At the PET-OMat-S+D3(BJ) (machine-learned potential) level, RbAgTe in P63/mmc shows a shear modulus (Hill average) of 16.01 GPa, a Young's modulus (Hill average) of 39.74 GPa, an elastic constant C11 of 70.00 GPa, an elastic constant C12 of 29.34 GPa, an elastic constant C13 of 10.13 GPa and an elastic constant C33 of 26.43 GPa. At the r2SCAN level, wurtzite zinc telluride in P63mc (under +1.8% shear between [1-100] and [11-20]) shows a mean distance to the nearest neighbour of 2.641 Å, a shortest distance from Zn to its first shell of neighbours of 2.641 Å and a longest distance from Zn to its first shell of neighbours of 2.652 Å. According to PBEsol, Sc2CS in R-3m (remark: doubtful) has a resistivity from phonons at 300 K (in the basal plane) of 36.10 μΩ cm, a resistivity from phonons at 300 K (along c) of 43.31 μΩ cm, an electron-phonon coupling constant λ of 0.129 and an electrons' mean free path at 300 K of 21.21 nm. According to HSE06, Ni2AgGa in I4/mmm has a volume of 12.9 Å³/atom. At the rigid-ion Morse (force field) level, Cu2O (red copper oxide) in Pn-3m shows a volume of 13.0 Å³/atom. Measurements on it find a volume of 12.96 Å³/atom (diffraction). At the PBEsol level, ZrZnGa2 in P4/mmm shows a density of states within about 0.2 eV of the Fermi level of 0.252 states/eV per atom, a mean Fermi velocity of 8.685 10⁵ m/s, a shear modulus (Hill average) of 72.10 GPa, a Young's modulus (Hill average) of 178.6 GPa, an elastic constant C11 of 201.6 GPa and an elastic constant C12 of 67.01 GPa. At the HSE06+D3(BJ) level, Pt2Se3Te in P3m1 (+2% uniaxial strain along [1-100], other dimensions held) shows a calculated band gap of 0.00 eV. At the PET-OMAD-S (machine-learned potential) level, Y2S2Se in Immm shows a volume of 26.6 Å³/atom. According to PBEsol, Ga2SiO5 in Cmcm (remark: without LO-TO splitting) has a highest zone-center phonon of 910 cm-1. At the PET-OMat-S (machine-learned potential) level, TaRuAs in F-43m shows a bulk modulus of 179 GPa. At the r2SCAN level, LiTa2NbO8 in Cm shows a highest zone-centre vibration of the computed cell of 967.9 cm⁻¹ and an energy of mixing from LiNb3O8 and LiTa3O8 in the Cm structure of 8.541 meV/atom. At the optB88-vdW level, MgHgZn2Te4 in R3m (remark: doubtful: it includes the strain energy of another functional's geometry) shows a formation energy of -0.45 eV/atom.